Simulation summary

Crystal  Symmetry  System  experiment  Method  Remark  WF [eV]
Mo5As4  I4/m  (110) surface, 13.7 Å film  -  DFT (PBE)  -  4.1
BaNiS2(0 0 1)  P4/nmm  8.8 Å film  -  DFT (PBEsol)  -  4.0
Re2N(10-10)  P63/mmc  9.8 Å film  -  DFT (PBEsol)  -  5.4
tungsten phosphide(11-20)  P-6m2  8.0 Å film  -  revPBE  -  4.5
NbW2Mo2(0 1 0)  Cm  6.8 Å film  -  r2SCAN meta-GGA  -  4.7
B1 aluminum arsenide(0 0 1)  -  13.1 Å film  -  r2SCAN+D4  -  4.8
Heusler LiAg2Sn  Fm-3m  (110) surface, 9.3 Å film  -  PBE+D2  -  4.1
Ru2ZnGe(1 1 0)  P4/mmm  6.3 Å film  -  DFT (PBEsol)  -  4.8
palladium ditelluride  -  (10-10) slab, about 10 Å thick, with Se for the outermost Te  -  r2SCAN meta-GGA  -  5.3
Al  -  (001) film, about 10 Å thick  -  DFT (PBEsol)  -  4.3
CuSnO2  P4mm  sheet, 2 layers  -  DFT-LDA  doubtful  5.5
BaCu  P63/mmc  (10-10) surface, 7.8 Å film  BaCu (P63/mmc): work function = 2.5 eV  DFT-LDA  -  1.8
C38-type manganese aluminum germanide(1 0 0)  -  5.8 Å film  -  DFT (PBEsol)  -  4.6
ReSTe  P63mc  two-dimensional (2D) nanosheet, 1 layer  -  MS2  doubtful  3.9
ZrSnS2Se2  Pm  two-dimensional (2D) nanosheet, 2 layers  -  PBE+D3(BJ)  doubtful  5.8
Ta2NbN3(10-10)  P-62m  13.5 Å film  -  DFT (PBE)  -  4.7